Computed values

Formula  Space group  Theory  Remark  Calculated band gap [eV]  experimental value
Al2Br2SSe  No. 8  HSE06  -  4.12  -
CaO  No. 194  HSE06  -  5.09  CaO (Fm-3m): band gap = 7.0 eV
Ca10F2O24S3Si3  No. 174  HSE06  -  6.36  -
PbEuTe2  P4/mmm  r2SCAN+rVV10  -  0.20  -
monoclinic Cu2S3Si  -  HSE06  -  1.76  band gap = 2.56 eV (powder)
PuRb2S6U2  No. 12  HSE06  -  0.44  -
AsBiGaSr2  No. 11  HSE06  -  0.00  -
AsCl2Hg2  No. 12  HSE06  -  2.17  -
ClIO  No. 14  HSE06  -  2.54  -
GaSe3V  No. 11  HSE06  -  1.38  -
ErF4Tl  No. 63  HSE06  4f levels left out  5.41  -
Br7Sc3Se  No. 156  HSE06  -  3.44  -